Simulation summary

[DFT-PBEsol] L12 AuCu3 (Pm-3m), at the lattice parameters of PdCu3 (remark: doubtful): mean Fermi speed = 8.328 10⁵ m/s
[DFT-PBEsol] O3Sn2Zn (C2/m), (001) biaxial strain, ε = +3%: strain-induced change in total energy = 12.88 meV/atom, mean in-plane stress (negative in compression) = 4.081 GPa
[DFT-PBEsol] TiO2 (P42/mnm), on the lattice of SnO2: Hill shear modulus = 78.87 GPa, Young's modulus E in the Hill approximation = 186.3 GPa, elastic constant C11 = 145.5 GPa, elastic constant C13 = 84.41 GPa, elastic constant C33 = 250.9 GPa [lab value: unstrained TiO2 (P42/mnm): C33 484 GPa (single crystal, 300 K); unstrained TiO2 (rutile, P42/mnm): shear modulus 108.1 GPa, Young's modulus 283 GPa (ceramic), C11 273 GPa (single crystal, 293 K), C13 146.6 GPa (single crystal)]
[PBE+D3(BJ)] CdI2-type hafnium disulphide, +3.38% [1-100]/[0001] shear strain: static dielectric constant ε0 = 30.2 [lab value: unstrained HfS2 (CdI2 type, P-3m1): static permittivity 23.1 (in the basal plane, 298 K, infrared reflectance)]